Simulation summary

The point defect Ti_Sc (site 2 of 2) in In2Sc2YN5 in I4mm (10% Ti doping) was studied in vdW-DF-C09, where its calculated widest gap in the density of states around EF equals 0.567 eV and its calculated HOMO-LUMO gap equals 0.000 eV. A neutral Hf vacancy (site 2 of 2) in HfTiN2 in P2/m (24-atom cell, from the pure elements) was studied in rev-vdW-DF2 (remark: doubtful: it includes the strain energy of another functional's geometry), where its E_f equals 3.13 eV. Within mBJ, the point defect Vac_Sb[0] (next to 1 Al and 3 In) in AlInSb2 in R3m (28-atom supercell) (remark: doubtful) is found to have a net μ_spin per cell of 0.226 μ_B and a largest on-site spin moment of 0.021 μ_B. the InLi(110) surface in Pm-3m (d_slab = 9.4 Å) was studied in PBEsol, where its electron work function equals 3.47 eV. the GaNi2Sb(100) surface in Pmn21 (d_slab = 7.3 Å) was studied in PBE, where its electron work function equals 4.50 eV. The (110) surface plane of galena (lead sulphide) (d_slab = 10.6 Å) was studied in PBE, where its ionization potential (IP) equals 4.34 eV. Measurements on PbS (Fm-3m) find an ionisation energy of 5 eV (photoemission threshold). Within PBEsol, the point defect B_C in tetragonal lanthanum carbide (site fraction 1/16) is found to have a mean density of states in a window of roughly ±0.4 eV centred on EF of 0.312 states/eV per atom. Within PBEsol, the (110) surface of GeSi3 in Cmcm (12.7 Å film, hydrogen-capped) is found to have an electron affinity (EA) of 3.82 eV. Within LDA, Cu3TaSe2S2 in Cmm2 (remark: doubtful: it includes the strain energy of another functional's geometry) is found to have an enthalpy of mixing ΔH_mix from the P-43m end members Cu3TaS4 and Cu3TaSe4 of -4.367 meV per atom. Within PBEsol, the tellurium-I(0001) surface (d_slab = 7.9 Å) is found to have an electron work function of 4.96 eV. When Te (P3121) is measured, the work function is 4.73 eV (thermal work function). The point defect Se_Te[0] in MoWSe3Te in P3m1 (24-atom supercell, referenced to the pure elements) was studied in PBE+D3(BJ), where its E_f equals -0.75 eV. Within PET-MAD-S 1.6 (machine-learned potential), the point defect Ag_Pd in MgCu2-type Pd2Ba (site fraction 1/16) is found to have a substitution energy of 0.56 eV. The (100) surface of LiGaS2 in Pmn21 (9.5 Å film) was studied in LDA, where its ionization potential (IP) equals 6.17 eV. Within PBE, the Al4ZnCu(100) surface in I422 (d_slab = 12.4 Å) is found to have a mean nearest-neighbour distance of 2.542 angstrom, a height difference between the highest and lowest nuclei in the film of 10.72 angstrom and a shortest nearest-neighbor distance of 2.463 angstrom. Pd5La in P6/mmm was studied in r²SCAN+SOC, where its mean density of states in a window of roughly ±0.4 eV centred on EF equals 0.670 states/eV per atom. Within PET-MAD-S 1.6 (machine-learned potential), W2MoGe3Si3 in Cm is found to have a bulk elastic modulus of 186 GPa. Within MACE-MPA-0+D3(BJ) (machine-learned potential), CdMgCl4 in C2/m is found to have a volume of 23.2 Å3/atom. Within PBE, the (110) surface of NiCuO4 in Imma (7.9 Å film) is found to have a mean density of states in a window of roughly ±0.2 eV centred on EF of 0.534 states/eV per atom, an electron spin polarization in an energy window around EF of -3.47 % and a largest on-site spin moment of 0.263 μ_B. Within MACE-MPA-0 (machine-learned potential), Sn2Ge3Si7 in P3m1 is found to have an enthalpy of formation of 0.08 eV per atom. The point defect Se_Sb in Al4SbAs3 in P-43m (site fraction 1/4) was studied in r2SCAN (remark: doubtful), where its net μ_spin per cell equals 0.091 μ_B and its largest on-site spin moment equals 0.001 μ_B. the CuCoTe4(001) surface in P21/c (d_slab = 6.3 Å) was studied in PBEsol, where its mean nearest-neighbour distance equals 2.520 angstrom, its height difference between the highest and lowest nuclei in the film equals 4.913 angstrom and its shortest nearest-neighbor distance equals 2.477 angstrom. Within PET-OMAD-S (machine-learned potential), the point defect Si_P in CuCaP in P63/mmc (site fraction 1/8) is found to have a substitution energy of 1.66 eV. Within WC, cubic Laves phase Cu2Mg is found to have an enthalpy of formation of -0.15 eV per atom. As measured, Cu2Mg (Fd-3m) has a formation enthalpy of -34.79 kJ/mol (powder, solution calorimetry in liquid aluminium). Within PBEsol, rock-salt ZnO in Fm-3m is found to have a modulus of rigidity (Hill average) of 66.50 GPa, an aggregate Young's modulus Y (VRH) of 178.1 GPa, an elastic stiffness constant C11 of 250.5 GPa, an elastic stiffness constant C12 of 151.2 GPa, an elastic stiffness constant C44 of 80.88 GPa and a νH of 0.339. Experiment gives ZnO (P63mc) a shear modulus of 45.6 GPa (polycrystal, 298 K), a Young's modulus of 123.5 GPa (polycrystal, 298 K) and a Poisson's ratio of 0.348 (ceramic, 298 K, 1.8% porosity). CaAlBSnO6 in R3 was studied in PBEsol (remark: doubtful), where its hole eff. mass (directional harmonic avg.) equals 1.708 m₀. The point defect As_S in tetragonal zirconium oxide sulfide (site fraction 1/8) was studied in PBE, where its calculated HOMO-LUMO gap equals 0.000 eV. the Hf2CN(110) surface in P4/mmm (d_slab = 6.8 Å) was studied in PBEsol, where its mean nearest-neighbour distance equals 2.225 angstrom, its height difference between the highest and lowest nuclei in the film equals 4.698 angstrom and its shortest nearest-neighbor distance equals 2.160 angstrom. cubic perovskite CsCaCl3 in Pm-3m was studied in PBE, where its average high-frequency dielectric constant equals 2.701, its mean long-wavelength refractive index equals 1.643 and its linear birefringence (e-ray index minus o-ray index) equals 0.000. When it is measured, the refractive index is 1.603 (at 589 nm). The point defect Si_Bi (site 3 of 3) in Bi3SbSe2Te4 in Cm (site fraction 1/9) was studied in LDA, where its calculated HOMO-LUMO gap equals 0.000 eV. Within PBE, the point defect Vac_Ge[0] (site 7 of 7) in Ge7Si5 in Cm (36-atom supercell) is found to have a calculated HOMO-LUMO gap of 0.000 eV. The point defect Se_N (site 8 of 8) in GeSi5N8 in Pm (site fraction 1/16) was studied in PBEsol, where its net μ_spin per cell equals 0.983 μ_B and its largest on-site spin moment equals 0.120 μ_B. Fe2GeSi in P21 was studied in LDA, where its mean density of states in a window of roughly ±0.2 eV centred on EF equals 0.799 states/eV per atom, its electron spin polarization in an energy window around EF equals -68.09 % and its largest on-site spin moment equals 1.122 μ_B.